{"formula": "BN", "sg": "Fmm2", "case": "atomically thin sheet, 5L", "xc": "HSE06@PBE", "computed smallest direct gap [eV]": 5.816, "measured": "BN (hexagonal (h-BN), P63/mmc): smallest direct gap 6.45 eV (film, doped, 300 K, photocurrent excitation spectroscopy)"}
{"formula": "(11-20)-oriented ordered HgS0.5Se0.5 surface", "sg": "P3m1", "case": "4.3 Å thick layer", "xc": "PBEsol+D3", "computed smallest direct gap [eV]": 1.843}
{"formula": "(100)-oriented CdZn2Te3 surface", "sg": "I-4m2", "case": "8.8 Å thick layer", "xc": "PBE", "computed smallest direct gap [eV]": 1.682}
{"formula": "(0001)-oriented Sr3AlN3 surface", "sg": "P6_3/m", "case": "13.3 Å thick layer", "xc": "PBE", "computed smallest direct gap [eV]": 0.655}
{"formula": "(11-20)-oriented ordered ZnS0.5Se0.5 surface", "sg": "R3m", "case": "5.9 Å thick layer", "xc": "HSE06", "computed smallest direct gap [eV]": 3.212}
{"formula": "(010)-oriented Al3PAs2 surface", "sg": "Imm2", "case": "12.0 Å thick layer", "xc": "LAK", "computed smallest direct gap [eV]": 2.160}
{"formula": "(100)-oriented Ga2S3 surface", "sg": "Imm2", "case": "3.6 Å thick layer", "xc": "HSE06", "computed smallest direct gap [eV]": 3.861, "measured": "bulk Ga2S3 (Cc): band gap 2.8 eV"}
{"formula": "Rb2PdC2", "sg": "P-3m1", "case": "(11-20) surface, 5.5 Å film", "xc": "PBE", "computed smallest direct gap [eV]": 1.066, "measured": "bulk Rb2PdC2 (P-3m1): smallest direct gap 2.77 eV (powder, diffuse reflectance)"}
{"formula": "CeOS", "sg": "P3m1", "xc": "PBE", "computed smallest direct gap [eV]": 0.399}
{"formula": "(11-20)-oriented TiSiC2 surface", "sg": "P3m1", "case": "8.1 Å thick layer", "xc": "PW91", "computed smallest direct gap [eV]": 1.046}
{"formula": "ordered Ge0.875Si0.125", "sg": "C2/m", "xc": "HSE06@PBE", "computed smallest direct gap [eV]": 0.783}
{"formula": "(001)-oriented GeSi2 surface", "sg": "C2/c", "case": "d_slab = 9.7 Å, hydrogen termination", "xc": "HSE06@PBE", "computed smallest direct gap [eV]": 1.558}